Compound, Space group, System, Functional, Remark, Result, lab value
inverse trirutile Cr2WO6, P42/mnm, -, "r2SCAN, with HSE06's ε∞", -, static dielectric constant 19, -
Cd5OS4, I-4m2, -, Boltzmann equation in r2SCAN, -, "share of the lattice thermal conductivity that is tunnelling between modes at 300 K by the Boltzmann equation in r2SCAN 1.98 %; ratio of the best direction's lattice thermal conductivity to the worst's at 300 K by the Boltzmann equation in r2SCAN 1.58; lattice thermal conductivity in its worst direction at 300 K by the Boltzmann equation in r2SCAN 4.38 W/(m K); mean width of the phonons, as a share of their frequency, at 300 K by the Boltzmann equation in r2SCAN 1.26 %; mean lattice thermal conductivity at 300 K by the Boltzmann equation in r2SCAN 6.09 W/(m K)", -
HoPtAl, Pnma, -, DFT (r2SCAN), -, plasma energy in r2SCAN 3.66 eV; resistivity at 300 K of a square wire 8 nm wide in r2SCAN 41.0 μΩ cm; phonon-limited resistivity at 77 K by Ziman's formula in r2SCAN 5.82 μΩ cm; Drude lifetime of the electrons at 300 K in r2SCAN 11.7 fs; rise of the phonon-limited resistivity with temperature at 300 K 0.356 % per K; ratio of the highest to the lowest resistivity by direction in r2SCAN 2.01, -
LaAgAl6, P4/mmm, -, DFT (r2SCAN), -, formation energy -0.3 eV per atom, -
NaBaSi, Cmcm, -, r2SCAN+rVV10, -, magnetic moment 0.0 μB per atom, -
Mn2Au5, C2/m, (31-1) surface plane, DFT (r2SCAN), -, surface energy 1.1 J/m², -
HfW7, Im-3m, -, DFT (r2SCAN), -, volume 16 Å³ per atom, -
TlAlF4, C2/c, (100) surface plane, DFT (r2SCAN), -, ionization energy 6.4 eV, -
delta-Ni2Al3, P-3m1, -, "r2SCAN, from the Fermi surface", -, mean plasma frequency 5.36 eV, -
eta-Hf3N2, -, -, "the bands' velocities (r2SCAN, with PBEsol's spin-orbit correction)", -, "plasma energy in r2SCAN, with any correction for spin-orbit coupling 3.49 eV", -
NaCl-type TbS, -, -, "r2SCAN, from the optical spectrum", -, plasma energy of the free electrons 7.06 eV, -
MnVSbO6, P2_1/c, temperature: 300, Boltzmann equation in r2SCAN+U, without scattering by spins, mean lattice thermal conductivity at 300 K by the Boltzmann equation in r2SCAN+U 5.69 W/(m K); lattice thermal conductivity in r2SCAN+U at 300 K in the worst direction 3.52 W/(m K); ratio of the lattice thermal conductivity in r2SCAN+U at 300 K in the best direction to that in the worst 2, -
CaGaO(BO3), Ccc2, -, DFT (r2SCAN), -, shear modulus 27 GPa; Young's modulus 74 GPa, -
Sc2GaC, P63/mmc, -, DFT (r2SCAN), -, bulk modulus 93 GPa, -
ordered MgSiAs1.5P0.5, C2, -, Boltzmann equation in r2SCAN, -, "share of the lattice thermal conductivity that is tunnelling between modes at 300 K by the Boltzmann equation in r2SCAN 0.32 %; ratio of the best direction's lattice thermal conductivity to the worst's at 300 K by the Boltzmann equation in r2SCAN 1.08; lattice thermal conductivity in its worst direction at 300 K by the Boltzmann equation in r2SCAN 17.09 W/(m K); mean width of the phonons, as a share of their frequency, in r2SCAN at 300 K 0.6 %; mean lattice thermal conductivity in r2SCAN at 300 K 17.74 W/(m K)", -
BaLa3Te4, R-3m, -, r2SCAN+rVV10, -, magnetic moment 0.0 μB per atom, -
Li2Tl2GeTe4, Fmm2, -, r2SCAN+rVV10, -, static dielectric constant 26, -
CuHgMn2O6, C2/m, -, Boltzmann equation in the hybrid HSE06, without scattering by spins, ratio of the best direction's lattice thermal conductivity to the worst's at 300 K by the Boltzmann equation in HSE06 6.12; lattice thermal conductivity in its worst direction at 300 K by the Boltzmann equation in HSE06 7.76 W/(m K); mean lattice thermal conductivity at 300 K by the Boltzmann equation in HSE06 26.39 W/(m K); mean lattice thermal conductivity in HSE06 at 300 K in grains of 20 nm 7.25 W/(m K), -
VMoO5, P4/n, -, r2SCAN+U+rVV10, -, density 4.25 g/cm³; energy above competing phases 21 meV/atom, -
2H-WSe2, -, -, r2SCAN+rVV10, -, formation energy -0.6 eV per atom, formation enthalpy -185.3 kJ/mol (298 K)
YRhSi, Pnma, -, r2SCAN with the coupling to phonons, -, "Sommerfeld coefficient γ in r2SCAN, with any correction for spin-orbit coupling 4.04 mJ/(mol K²)", -
AlSb, F-43m, "temperature: 900, carriers: electrons, doping: 19", DFT (r2SCAN), -, "rate at which polar phonons scatter electrons in the pure crystal at 900 K 37.7 per ps; electrons' deformation potential 2.3 eV; electronic permittivity, as AMSET was given it 10.2; static permittivity, as AMSET was given it 11.5; polar phonon's effective energy 41 meV; longitudinal modulus, as AMSET was given it 99 GPa", -
Ag3P11, Cm, -, hybrid DFT (HSE06), -, theoretical band gap 1.4 eV, -
scheelite-type ZrGeO4, -, -, DFT (r2SCAN), without LO-TO splitting, highest zone-center phonon 785 cm⁻¹, "highest zone-centre phonon 802 cm⁻¹ (powder, Raman spectroscopy)"